Computed values

* B20 PdAl: GGA-PBE V/N 14.7 Å³/atom
* Cu in Fm-3m, at 4.5 GPa: GGA-PBEsol V/N 11.0 Å³/atom; vs lab value: Cu (Fm-3m) at ambient pressure: volume = 11.81 Å³/atom (diffraction)
* rock-salt NiH: r²SCAN V/N 6.3 Å³/atom
* L12 NbRh3: GGA-PBE V/N 14.7 Å³/atom; vs lab value: volume = 14.43 Å³/atom (diffraction)